DFT results

Crystal, Space group, Case, Theory, Remark, Result, lab value
AuCuSb, F-43m, -, OFR2, -, ΔH_f 0.07 eV/atom, -
orthorhombic SnSTe, "Pmna, No. 53", -, DFT-HSE06, doubtful: it includes the strain energy of another functional's geometry, ΔH_f -0.21 eV/atom, -
monoclinic Cs₂UO₂Cl₄, "C2/m, No. 12", "(010) biaxial strain, ε_∥ = +4.5%, ε_⊥ = 0", r2SCAN+SOC, -, calculated lowest direct bandgap 2.350 eV, -
Ag3Co3Al, R3m, no spin, DFT-PBEsol, doubtful, E − E(FM start) 102.9 meV per Co atom, -
Hf5ZrC2P2, Amm2, -, DFT-PBEsol, -, volume per atom 15.6 Å^3/atom, -
orthorhombic AgZnCdTlS₄, "Ama2, No. 40", -, DFT-PBEsol, doubtful: the gap is so narrow that the bands may be inverted, conduction-band effective mass 0.05 m_e, -
tetragonal Sc₃Pd₂Ag, "P4/mmm, No. 123", -, vdW-DF-cx, -, DOS within ~0.2 eV of E_F 0.753 states/eV per atom, -
SrHfSe3, I4/mcm, -, DFT-HSE06, -, ΔH_f -1.73 eV/atom, -
cubic BaSrAgSb, "F4̄3m, No. 216", in the BaSrAgBi lattice, DFT-HSE06, -, ⟨d_NN⟩ 3.580 angstrom; mean distance d_avg of the 8 nearest atoms from the Sb site 3.580 angstrom, -
orthorhombic Co₂S, "Cmcm, No. 63", shear strain of +1.5% between the [001] and [100] directions, rev-vdW-DF2, -, calculated bandgap energy 0.00 eV, -
trigonal WTiSSe₂Te, "P3m1, No. 156", -, r2SCAN+rVV10, -, ΔH_f -0.80 eV/atom, -
rhombohedral MgFe₂TaO₆, "R3, No. 146", -, CHGNet 0.3.0 (machine-learned potential), not the ground state; without LO-TO splitting, highest Γ-point phonon frequency 679 1/cm, -
orthorhombic Sn₄Se₃Te, "Cmmm, No. 65", under biaxial strain of -2.4% in the (010) plane, DFT-r2SCAN, -, volume per atom 27.2 Å^3/atom, -
orthorhombic CsAuHgS₂, "Cmme, No. 67", -, evGW@r2SCAN, -, calculated lowest direct bandgap 3.274 eV, -
monoclinic FeAg₂CuO₄, "P2/m, No. 10", shear strain of +6.75% between the [010] and [001] directions, r2SCAN-L, -, calculated bandgap energy 0.00 eV, -
tetragonal Cu₂HgSnS₄, "I4̄2m, No. 121", under biaxial strain of -3% in the (001) plane, r2SCAN-L, -, strain energy per atom 7.991 meV per atom; ⟨σ_∥⟩ (tension positive) -2.101 GPa, -
triclinic La₄Pd₃Rh, "P1̄, No. 2", under biaxial strain of -2% in the (001) plane, DFT-r2SCAN, -, volume per atom 24.8 Å^3/atom, -
CrSe, Cmcm, -, DFT-PBEsol, -, DOS within ~0.4 eV of E_F 0.691 states/eV per atom; spin polarisation in the vicinity of the Fermi level 34.18 %; largest single-site spin moment (m_max) 3.077 μ_B, "CrSe (phase not stated): ordered moment = 2.9 μB (for Cr, in the basal plane, only the component perpendicular to c; non-collinear umbrella structure, total moment is larger, neutron diffraction)"
tetragonal AuAlSe₂, "I4̄2d, No. 122", -, DFT-r2SCAN, -, harmonic mean of the directional hole effective masses 0.239 m_e, -
hexagonal CaBi₂SnO₆, "P6̄m2, No. 187", -, SevenNet-l3i5 (machine-learned potential), -, volume per atom 16.2 Å^3/atom, -
tetragonal Na₅Co₂S₄Br, "I4mm, No. 107", -, DFT-PBEsol, -, volume per atom 20.4 Å^3/atom, -
GaSeBr7, Pc, "+2% uniaxial strain along [100], other dimensions held", HSE06+D3(BJ), -, calculated lowest direct bandgap 3.195 eV, -
monoclinic La₂ScGaO₆, "C2/m, No. 12", -, DFT-PBEsol, -, harmonic mean of the directional hole effective masses 1.252 m_e, -
rhombohedral LaFeO₃, "R3̄c, No. 167", -, DFT-PBEsol, -, volume per atom 11.2 Å^3/atom, LaFeO3 (Pnma): volume = 12.11 Å³/atom (diffraction)
SrAg2IrF8, P2/m, -, SevenNet-l3i5 (machine-learned potential), doubtful: it relaxed to a cell whose proportions differ from the given one's by over 8%, ΔH_f -1.96 eV/atom, -
CuMnO2, P-1, -1% uniaxial strain along [100], vdW-DF2, -, net spin moment 0.00 μ_B/atom, -
rhombohedral Zn₃In₂Se₆, "R3, No. 146", -, DFT-r2SCAN, -, conduction-band effective mass 0.14 m_e, -
orthorhombic La₆GeSb₂, "Amm2, No. 38", -, DFT (LDA), doubtful: it includes the strain energy of another functional's geometry, ΔH_f -0.80 eV/atom, -
rhombohedral Ga₄TeSe₃, "R3m, No. 160", -, PBEsol+D3, doubtful: it includes the strain energy of another functional's geometry, relative energy vs. Pm ordering -5.088 meV per atom, -
monoclinic Zr₂Al₂C₃, "C2/m, No. 12", -, DFT (LDA), -, DOS within ~0.2 eV of E_F 0.331 states/eV per atom, -
wurtz-stannite AgCd₂GaS₄, -, uniaxially strained by -3.6% along [001], DFT-r2SCAN, -, harmonic mean of the directional hole effective masses 0.546 m_e; strain energy per atom 7.084 meV per atom; uniaxial stress (tension positive) -2.497 GPa, -
orthorhombic Ba₂TlP₂, "Cmc2₁, No. 36", -, rMS-RPBEl, doubtful, DOS within ~0.2 eV of E_F 0.290 states/eV per atom, -